Simulation summary

| Formula | Space group | System | Theory | Remark | Result | experiment |
|---|---|---|---|---|---|---|
| cubic Mg2C | Fm-3m | +3% biaxial strain in the (001) plane | SevenNet-0+D3(BJ) (machine-learned potential) | - | lowest zone-center optical phonon frequency (negative if imaginary) 319.6 cm^-1 | - |
| monoclinic YInGe2O7 | C2 | - | AM05 | - | mean high-frequency relative permittivity 3.658; mean long-wavelength refractive index 1.913 | - |
| monoclinic TaZrSi4 | Cm | - | HSE06 | doubtful: it includes the strain energy of another functional's geometry | enthalpy of formation -0.06 eV atom⁻¹ | - |
| orthorhombic Sr2ZnO3 | Immm | - | LDA | - | enthalpy of formation -2.55 eV atom⁻¹ | - |
| wurtzite BP | P6_3mc | - | r2SCAN | doubtful | low-frequency dielectric constant 8.8 | BP (F-43m): static permittivity 11 |
| Ta2NbRu | P4/mmm | - | PBEsol | - | electronic density of states near the Fermi level (within about 0.2 eV) 0.504 states/eV per atom; Fermi-surface average of v_F 5.599 10⁵ m/s | - |
| TlBr2I | P63/mmc | - | LDA | without LO-TO splitting | highest optical phonon frequency at Γ 209 cm^-1 | - |
| trigonal RbCdGaBr6 | P312 | on the lattice of RbCdInBr6 | r2SCAN | - | ⟨d_NN⟩ 2.705 angstrom; ⟨d⟩ from the Ga site to its 6 NNs 2.573 angstrom | - |
| CsLiZrF6 | P312 | - | HSE06 | - | theoretical direct gap E_g,dir 9.171 eV | - |
| orthorhombic SrAg2AlGe | Imm2 | - | PBEsol | - | lowest zone-center optical phonon frequency (negative if imaginary) 59.73 cm^-1 | - |
| trigonal CaNi2PdZn2 | P-3m1 | - | r2SCAN | - | electronic density of states near the Fermi level (within about 0.2 eV) 0.406 states/eV per atom | - |
| hexagonal FrLuO2 | P6_3/mmc | - | PBEsol | - | hole effective mass (harmonic mean over directions) 0.783 m0; G_VRH 46.48 GPa; E_Hill 119.3 GPa; C11 204.2 GPa; C12 59.23 GPa | - |